BSi2P [I-42d], under 8 GPa | HSE06 hybrid DFT | calculated energy gap 0.91 eV
YWN3 [Pm] | DFT (PBEsol) | transverse elastic wave velocity in the polycrystal 2.472 km/s | θD from elastic constants 336.3 K
Zn [Fm-3m] | HSE06 hybrid DFT (remark: doubtful) | average Fermi velocity 15.07 10⁵ m/s | E − E_hcp 41.02 meV/atom
Ba4Ag [Pm-3m] | DFT (PBEsol) | ΔHf -0.04 eV atom⁻¹
AlIn3S2Se4 [Cm] | HSE06 hybrid DFT | ΔHf -0.74 eV atom⁻¹
L12 Ni3Sn [Pm-3m] | MGGAC | DOS within ~0.2 eV of EF 0.670 states/eV per atom | average Fermi velocity 1.576 10⁵ m/s
Rb2CaBrClI2 [Immm] | SevenNet-0 (machine-learned potential) | highest Γ-point phonon frequency of the simulation cell 242.9 cm^-1
CoAgTe4 [P2/m] | BEEF-vdW | compression modulus 34 GPa
W2Rh2CuAl3 [P4mm], lattice fixed to that of W2Ag2CuAl3 | DFT (PBEsol) | basal-plane ρe-ph at room temperature 45.11 μΩ cm | phonon-limited resistivity along the c axis at room temperature 130.2 μΩ cm | EPC constant λ 0.381 | electron mean free path (EMFP) at room temperature 3.803 nm
GaAl2Sb3 [C222] | DFT (PBEsol) | calculated energy gap 0.64 eV
Ba2OTe [P4/nmm] | PET-OMAD-S (machine-learned potential) (remark: without LO-TO splitting) | highest phonon wavenumber at q = 0 (without LO–TO splitting) 383 cm^-1
Cu2TiP2 [P-3m1] | PET-OMAD-S (machine-learned potential) | compression modulus 144 GPa
Cs2PoBr5Cl [I4mm] | DFT (PBEsol) | average volume per atom 36.0 Å3/atom
ZrNbMo [Imma] | DFT (PBEsol) | ΔHf -0.07 eV atom⁻¹
SrCa2Te3 [Immm] | DFT (PBEsol) | total (electronic + ionic) dielectric constant 12.4
CrGe [P213], +1.5% biaxial strain in the (001) plane | HSE06 hybrid DFT | net spin moment 1.77 Bohr magnetons per atom
NbSi4C2Ge3 [Imm2] | HSE06 hybrid DFT | DOS within ~0.2 eV of EF 0.338 states/eV per atom
Au3AsSe4 [P-43m] | DFT-LDA | DOS within ~0.2 eV of EF 0.559 states/eV per atom
ZrZnAg2 [I-4m2] | r2SCAN-L | ΔHf -0.06 eV atom⁻¹
InB4NP4 [R3m] | SG4 | ΔHf -0.30 eV atom⁻¹
ordered Sr0.5Ca0.5Br [R-3m], +3% strain applied along the [1-100] axis | BLYP (remark: without LO-TO splitting) | highest phonon wavenumber at q = 0 (without LO–TO splitting) 167 cm^-1
Fe3Ge [Pm-3m], -0.8% biaxial strain in the (001) plane | HSE06 hybrid DFT | DOS within ~0.2 eV of EF 0.325 states/eV per atom | spin polarization near the Fermi level -25.37 % | largest single-site spin moment (m_max) 3.026 μB | strain energy Es -0.260 meV/atom | average in-plane normal stress (+ tensile, − compressive) -0.279 GPa [experimental value: unstrained Fe3Ge (Pm-3m): ordered moment 2.2 μB (for Fe, by magnetisation measurements)]
Ti3C2N [P-3m1], +1.6% strain applied along the [1-100] axis | r2SCAN meta-GGA (remark: without LO-TO splitting) | highest phonon wavenumber at q = 0 (without LO–TO splitting) 696 cm^-1
Ba2OsBiO6 [R-3], +1.5% strain applied along the [1-100] axis | r2SCAN meta-GGA (remark: not the ground state) | lowest optical-branch frequency at the BZ center (negative for an imaginary mode) 56.73 cm^-1
ZrIrAgAl [F-43m] | HSE12s (remark: without LO-TO splitting) | highest phonon wavenumber at q = 0 (without LO–TO splitting) 243 cm^-1
ZrTa2Nb2 [C2/m] | r2SCAN meta-GGA | theoretical density 11.22 g cm⁻³ | average nearest-neighbour interatomic distance 2.831 Å | cell parameter a 13.95 Å | unit-cell edge length b 4.687 Å | lattice parameter c 2.919 Å | conventional unit cell angle β 97.66 deg
Sc4Zn3CdSn4 [Imm2] | r2SCAN meta-GGA | DOS within ~0.4 eV of EF 0.404 states/eV per atom
Ga2Al2P3N [R3m] | DFT (PBEsol) | compression modulus 98 GPa
RuAl2 [I4/mmm], +1.5% strain applied along the [001] axis | DFT (PBEsol) | strain energy Es 2.029 meV/atom | stress along the uniaxial loading direction (positive for tension) 3.105 GPa
InGaBSb3 [Cm] | r2SCAN-L | DOS within ~0.2 eV of EF 0.027 states/eV per atom
Tl4SbBi3 [P-43m] | PET-OMAD-S (machine-learned potential) (remark: without LO-TO splitting) | highest phonon wavenumber at q = 0 (without LO–TO splitting) 133 cm^-1
InGa2Al2As5 [R3m] | r2SCAN+D4+SOC | calculated direct band gap 0.756 eV